| Crystal | Space group | Case | measured | Functional | Remark | Result |
|---|---|---|---|---|---|---|
| wolframite-type FeNbO$_4$ | - | +2% biaxial strain in (001), no Poisson relaxation | - | r2SCAN | doubtful | hole conductivity effective mass (directional harmonic mean) 1.940 mₑ |
| CuCd2InSe4 | I-42m | - | CuCd2InSe4 (alloy, F-43m): band gap = 1.05 eV | HSE12s | - | calculated smallest valence-to-conduction band gap at the same k-point 1.214 eV |
| tetragonal ordered Ga$_{0.2}$Al$_{0.8}$N | I4/m, No. 87 | [100] axis strained uniaxially by -1.5% | - | mTASK | - | calculated band gap E$_g$ 5.31 eV |
| K7In5Sb4O16 | P2 | - | - | HSE06 | - | calculated band gap E$_g$ 1.15 eV |
| monoclinic Ta$_5$Al | C2/m, No. 12 | P = 3 GPa | - | r2SCAN | - | density of electronic states g(E) within roughly 0.2 eV on either side of the Fermi level 0.722 states/eV per atom |
| orthorhombic Ti$_4$NbW$_3$Cu$_4$ | Fmm2, No. 42 | - | - | HSE06 | - | density of electronic states g(E) within roughly 0.4 eV on either side of the Fermi level 0.513 states/eV per atom |
| MnTaMoIr | F-43m | - | - | r2SCAN | doubtful | cell volume per atom 15.3 Å3/atom |
| triclinic RbKH$_2$S$_2$O$_6$ | P1, No. 1 | ε = +3% along [001], all other strain components zero | - | HSE06 | - | average nearest-neighbor distance 1.548 Å; shortest S–neighbor distance in the first coordination shell 1.479 Å; maximum first-shell bond length around sulfur 1.626 Å |
| monoclinic Pb$_3$Hg$_2$S$_2$Te$_3$ | Cm, No. 8 | [010] axis strained uniaxially by +1.6% | - | PBEsol | - | maximum first-shell bond length around tellurium 3.217 Å; avg. transverse strain ε$_T$ -0.526 % |
| orthorhombic MgGa$_2$GeN$_4$ | Amm2, No. 38 | - | - | r2SCAN | - | calculated band gap E$_g$ 0.75 eV |
| tetragonal WPt$_4$Ag$_3$ | I4/mmm, No. 139 | in the WPt$_4$Cu$_3$ lattice | - | r2SCAN | - | density of electronic states g(E) within roughly 0.2 eV on either side of the Fermi level 0.462 states/eV per atom |
| monoclinic AlGa$_3$Te$_3$Se | Cm, No. 8 | biaxially strained by -0.5% in the (001) plane | - | HSE06+D3 | - | calculated band gap E$_g$ 1.48 eV |
| triclinic CoNiPt$_2$ | P-1, No. 2 | - | - | PBEsol | - | lattice parameter a 4.608 Å; b-axis lattice constant 5.220 Å; c-axis length 5.231 Å; mass per unit volume 16.32 g/cm^3; average nearest-neighbor distance 2.544 Å |
| trigonal TiVS$_4$ | P-3m1, No. 164 | in the HfVS$_4$ lattice | - | HISS | - | maximum site-projected spin moment 1.122 μ_B |
| tetragonal Sc$_2$MnIr$_2$NiAl$_2$ | P-4m2, No. 115 | - | - | PET-OMat-S (machine-learned potential) | - | cell volume per atom 15.0 Å3/atom |
| tetragonal Ag$_2$LiSbSe$_4$ | I-42m, No. 121 | - | - | PBEsol | - | formation enthalpy -0.28 eV/atom |
| NdOI | P4/nmm | on the lattice of NdOAt | - | rVV10+SOC | - | net magnetization 0.99 Bohr magnetons per atom |
| In3Ga2Sb5 | C2/m | - | - | PET-MAD-S 1.6 (machine-learned potential) | - | lowest optical-branch frequency at the BZ center (negative for an imaginary mode) 47.63 1/cm |
| 1T-PdS$_2$ | - | - | - | r²SCAN+D3(BJ) | - | density of electronic states g(E) within roughly 0.2 eV on either side of the Fermi level 0.277 states/eV per atom; mean Fermi velocity ⟨v$_F$⟩ 3.921 10⁵ m/s; modulus of rigidity (Hill average) 34.70 GPa; E$_{VRH}$ 85.36 GPa; single-crystal elastic constant C11 186.1 GPa; single-crystal elastic constant C12 62.24 GPa |
| tetragonal Y$_2$NiAl$_4$Ge$_2$ | I4/mmm, No. 139 | - | - | PBEsol | - | cell volume per atom 18.0 Å3/atom |
| orthorhombic Ta$_5$Ni | Cmmm, No. 65 | - | - | PET-OMat-S (machine-learned potential) | without LO-TO splitting | highest Γ-point phonon frequency 183 1/cm |
| B2 LaIn | - | - | - | AM05 | - | density of electronic states g(E) within roughly 0.2 eV on either side of the Fermi level 0.566 states/eV per atom; mean Fermi velocity ⟨v$_F$⟩ 3.298 10⁵ m/s |
| rhombohedral Ag$_4$CuCl$_5$ | R3m, No. 160 | biaxially strained by +0.8% in the (0001) plane | - | HSE06 | - | lattice parameter a 4.156 Å; c-axis length 52.20 Å; mass per unit volume 4.290 g/cm^3; average nearest-neighbor distance 2.528 Å; shortest Cl–neighbor distance in the first coordination shell 2.351 Å; maximum first-shell bond length around chlorine 2.613 Å |
| hexagonal ZrMn$_6$AlIn$_3$Sn$_2$ | P-6m2, No. 187 | ferromagnetic order | - | PBEsol | - | cell volume per atom 16.2 Å3/atom |